Simulation summary

In the lab, AlN (P63mc) shows an ionisation energy of 9.5 eV (air-exposed epitaxial film, unchanged after sputter and anneal, synchrotron ARUPS). When the wurtzite AlN(10-10) surface (10.8 Å film) is calculated with DFT-LDA, the valence band maximum below the vacuum level is 5.92 eV.
When a neutral Sb-on-Ga antisite (next to 1 N) in Ga2Al2N3Sb (Pm) (32-atom cell) is calculated with r2SCAN meta-GGA, the mean outward relaxation of the nearest neighbours around the defect is -0.093 Å and the maximum host-atom displacement is 0.255 Å.
We ran DFT-LDA on the CdMnSSe(11-20) surface (R3m, rhombohedral) (3.8 Å film) (remark: not the ground state) and found that its E_vac − E_CBM is 4.44 eV.
When a 2D sheet of BiVP2Br2 (Pm, monoclinic) (2 layers) is calculated with PBE+D3(BJ), the cleaving energy is 0.42 J m⁻².
We ran DFT (PBE) on the Zn2SSe(11-20) surface (R3m, rhombohedral) (5.9 Å film) and found that its valence band maximum below the vacuum level is 5.86 eV.
When Ge4Si3C (Pm, monoclinic) is calculated with DFT (PBE), the cell parameter a is 6.573 Å, the b-axis lattice constant is 3.767 Å, the lattice parameter c is 6.597 Å and the conventional unit-cell parameter β is 109.2 degrees.
We ran DFT (PBE) on the Cd2HgS2Se(11-20) surface (P3m1, trigonal) (6.4 Å film) and found that its mean nearest-neighbour (NN) spacing is 2.534 Å, its vertical distance between the film's topmost and bottommost nuclei is 4.735 Å and its shortest interatomic distance is 2.489 Å.
We ran PW91 on the Ti2SiGe3(100) surface (C2, monoclinic) (4.3 Å film) (remark: doubtful: it includes the strain energy of another functional's geometry) and found that its E_surf is 1.14 J m⁻².
We ran r2SCAN meta-GGA on the GaAlAs2(100) surface (Pmn21, orthorhombic) (4.0 Å film) and found that its valence band maximum below the vacuum level is 5.71 eV.
We ran PET-OMat-S (machine-learned potential) on GeSSe (Cc) and found that its ΔEf is -0.29 eV per atom.
When a Cd-on-Ga substitution (Cd_Ga) in Ti2GaAs3 (P-6m2, hexagonal) (1 in 4) is calculated with DFT (PBEsol), the electronic density of states near the Fermi level (within about 0.4 eV) is 0.521 states/eV per atom.
When Ru2ZnSi (P4/mmm, tetragonal) is calculated with DFT-LDA, the electronic density of states near the Fermi level (within about 0.4 eV) is 0.742 states/eV per atom.
We ran MACE-MPA-0 (machine-learned potential) on Mg2CdZn2CuO6 (Cm, monoclinic) and found that its GH is 31.97 GPa, its polycrystalline Young's modulus (Hill) is 87.70 GPa, its highest phonon frequency at q = 0 for the cell used in the calculation is 530.2 1/cm, its mixing enthalpy with respect to Cm Mg2CdZn3O6 and Cm Mg2CdCu3O6 is 5.065 meV/atom, its isotropic Poisson ratio (VRH) is 0.372 and its polycrystalline longitudinal elastic wave velocity vl is 5.696 km s⁻¹.
When a neutral C interstitial in LaB6 (Pm-3m) (28-atom cell) is calculated with DFT (PBE), the electronic density of states near the Fermi level (within about 0.4 eV) is 0.112 states/eV per atom.
We ran DFT (PBE) on Cd2ZnS3 (P3m1) and found that its cell parameter a is 4.070 Å and its lattice parameter c is 10.05 Å.
When a neutral vacancy on the Si sublattice (V_Si) (next to 4 C) in GeSi3C3Sn (P3m1, trigonal) (32-atom cell, from the pure elements) is calculated with DFT-LDA (remark: doubtful: it includes the strain energy of another functional's geometry), the ΔEf is 4.38 eV.
When the (11-20) surface of In2GaAsSb2 (P3m1) (4.4 Å film) is calculated with r2SCAN meta-GGA, the E_surf is 0.40 J m⁻².
We ran DFT (PBE) on Ni8GeSi7 (Pm, monoclinic) and found that its mean Ni–neighbor distance (10 nearest neighbors) is 2.505 Å.
Experiment gives S (Fddd) a volume of 25.52 Å³/atom (diffraction). We ran PBE+D3(BJ) on S (Pm-3m, cubic) and found that its average volume per atom is 16.6 Å³ per atom.
We ran DFT (PBEsol) on a Ti-on-vanadium substitution (Ti_V) in NbV2WSi8 (Pmmm, orthorhombic) (1 in 4) and found that its electronic density of states near the Fermi level (within about 0.4 eV) is 0.349 states/eV per atom.
We ran HSE06@PBE on the MgCdSSe(11-20) surface (P3m1, trigonal) (4.2 Å film) and found that its theoretical lowest direct bandgap is 3.603 eV.
When a vanadium-on-Sn substitution in TiSnS3Se (P3m1, trigonal) (1 in 4) is calculated with PBE+D3(BJ), the cell parameter a is 3.520 Å, the lattice parameter c is 11.51 Å, the ⟨dNN⟩ (dopant site, 6-fold coordination) is 2.403 Å and the volumetric strain based on volume per atom is -3.021 %.
We ran DFT (PBE) on the KTiSe2(11-20) surface (R3m, rhombohedral) (3.7 Å film) (remark: doubtful: it includes the strain energy of another functional's geometry) and found that its E_surf is 0.09 J m⁻².
We ran DFT (PBE) on the InGaAl2P4(11-20) surface (P3m1, trigonal) (3.9 Å film) (remark: doubtful: it includes the strain energy of another functional's geometry) and found that its E_surf is 0.60 J m⁻².
We ran MACE-MPA-0 (machine-learned potential) on Ge3SiO8 (P2/m) and found that its bulk elastic modulus is 222 GPa.
When Bi4S3Te3 (Cm) is calculated with PBE+D3(BJ), the cell parameter a is 7.249 Å, the b-axis lattice constant is 4.188 Å and the lattice parameter c is 19.43 Å.
Experiment gives bulk MgWO4 (P2/c) a band gap of 4.95 eV (77 K, excitation threshold of thermally stimulated luminescence). When the MgWO4(110) surface (I41/amd, tetragonal) (7.1 Å film) is calculated with PBE0@PBE, the theoretical lowest direct bandgap is 6.280 eV.
We ran DFT (PBEsol) on the (010) surface of VTaNbC3 (Imm2) (4.4 Å film) and found that its work function is 3.58 eV.
We ran DFT (PBE) on the GaAl3(100) surface (P21/m, monoclinic) (19.9 Å film) and found that its electronic density of states near the Fermi level (within about 0.2 eV) is 0.396 states/eV per atom.
When the PdNiBi2(11-20) surface (P-3m1, trigonal) (4.3 Å film) is calculated with DFT (PBEsol), the E_surf is 0.79 J m⁻².
We ran HSE06@PBE on SnGeSe2 (Pmc21) and found that its theoretical band gap is 1.10 eV.
When the (100) surface of PtNiAlAs (Pmn21) (3.7 Å film) is calculated with DFT (PBE), the theoretical band gap is 0.00 eV.